{"formula": "beryllium iodide", "sg": "I4₁/acd", "xc": "revPBE", "remark": "it relaxed far from the starting structure", "unit-cell parameter a [Å]": 14.064, "c-axis lattice parameter [Å]": 21.559, "experiment": "a = 12.19, c = 21.325 Å (diffraction)"}
{"formula": "B33 ZrPt", "xc": "BEEF-vdW", "mean atomic volume [Å^3/atom]": 19.5, "experiment": "ZrPt (Pm-3m): volume = 18.13 Å³/atom (diffraction)"}
{"formula": "rock-salt cadmium oxide", "xc": "DFT-HSE06", "remark": "of the electrons alone, at long wavelengths", "refraction index": 2.28, "double refraction": 0.000, "experiment": "refractive index = 2.49 (at 671 nm, lithium light)"}
{"formula": "BaMn2Sb2", "sg": "I4/mmm", "xc": "RPBE", "ΔEf [eV per atom]": -0.48}
{"formula": "NaIn(TeO₃)₂", "sg": "Pbca", "case": "on the r2SCAN structure", "xc": "HSE06 with spin-orbit coupling", "computed band-gap energy [eV]": 4.29}
{"formula": "tetragonal Mn2B", "sg": "I4/mcm", "xc": "DFT (LDA)", "unit-cell parameter a [Å]": 4.972, "c-axis lattice parameter [Å]": 4.027, "experiment": "a = 5.15, c = 4.21 Å (CuAl2 type (C16))"}
{"formula": "NaB₁₅", "sg": "Imma", "xc": "PBE+D3", "ΔEf [eV per atom]": -0.06}
{"formula": "AlB2-type zirconium diboride", "sg": "P6/mmm", "xc": "r2SCAN+D4", "unit-cell parameter a [Å]": 3.161, "c-axis lattice parameter [Å]": 3.534, "experiment": "a = 3.15, c = 3.53 Å (AlB2 type)"}
{"formula": "tetragonal zircon bismuth vanadate", "sg": "I4₁/amd", "xc": "DFT (LDA)", "K0 [GPa]": 133, "experiment": "BiVO4 (C2/c): bulk modulus = 150 GPa"}
{"formula": "Ba₃InS₄Cl", "sg": "I4/mcm", "xc": "revPBE+D3", "unit-cell parameter a [Å]": 8.292, "c-axis lattice parameter [Å]": 14.392, "experiment": "a = 8.361, c = 14.381 Å (296 K, diffraction)"}
{"formula": "cesium tetrachlorocuprate", "sg": "Pnma", "xc": "revPBE+D3", "ΔEf [eV per atom]": -1.48}
{"formula": "K₃SmGa₃B₁₂S₁₂I", "sg": "P6₃22", "xc": "SCAN", "ΔEf [eV per atom]": -0.93}
{"formula": "W₅B₂₁", "sg": "P6₃/m", "xc": "rVV10", "K0 [GPa]": 279}
{"formula": "h-yttrium manganite", "sg": "P6₃cm", "case": "on the r2SCAN+U structure", "xc": "r2SCAN+DMFT at 600 K, paramagnetic", "computed band-gap energy [eV]": 1.90, "experiment": "optical gap = 1.28 eV (hexagonal, single crystal, 298 K, absorption edge)"}
{"formula": "spinel CuV₂S₄", "xc": "LAK", "total magnetic moment per atom [μB per atom]": 0.43}
{"formula": "MnP-type iridium monosilicide", "sg": "Pnma", "xc": "vdW-DF-cx", "mean atomic volume [Å^3/atom]": 14.1, "experiment": "volume = 13.99 Å³/atom (diffraction)"}
{"formula": "Li2BeF4", "sg": "R-3", "xc": "DFT-PBEsol", "ΔEf [eV per atom]": -3.11, "experiment": "formation enthalpy = -544.18 kcal/mol, or -3.3711 eV/atom (298 K)"}
{"formula": "boron nitride", "sg": "F4̄3m", "xc": "PBE+D3", "shear modulus (isotropic average) [GPa]": 391, "Young's modulus (isotropic average) [GPa]": 875, "effective isotropic Poisson ratio": 0.118, "elastic modulus C11 [GPa]": 794, "elastic modulus C12 [GPa]": 175, "elastic modulus C13 [GPa]": 175, "experiment": "shear modulus = 410 GPa (zincblende, ceramic, resonance ultrasound spectroscopy with micromechanics correction), Young's modulus = 847 GPa (cubic), Poisson's ratio = 0.12 (cubic), C11 = 820 GPa, C12 = 190 GPa"}
{"formula": "SrMn₂As₂", "sg": "P3̄m1", "xc": "PBE+D3", "ΔEf [eV per atom]": -0.55}
{"formula": "Fe2SiO4", "sg": "Pnma", "xc": "DFT-PBE", "mean atomic volume [Å^3/atom]": 11.0, "experiment": "volume = 10.96 Å³/atom (296 K, diffraction)"}
{"formula": "terbium scandate", "sg": "Pnma", "xc": "RPBE", "ΔEf [eV per atom]": -3.33}
{"formula": "post-perovskite calcium iridate", "xc": "r2SCANh", "unit-cell parameter a [Å]": 3.167, "unit cell dimension b [Å]": 9.801, "c-axis lattice parameter [Å]": 7.233, "experiment": "a = 3.135, b = 9.876, c = 7.295 Å (2 K, diffraction, on the paper's own axes)"}
{"formula": "Heusler Ni₂MnSn", "xc": "AM05", "total magnetic moment per atom [μB per atom]": 1.00, "experiment": "saturation moment per atom = 1.02 μB"}
{"formula": "magnesiochromite (magnesium chromite)", "xc": "PBE+D3", "mean atomic volume [Å^3/atom]": 10.3, "experiment": "volume = 10.33 Å³/atom (diffraction)"}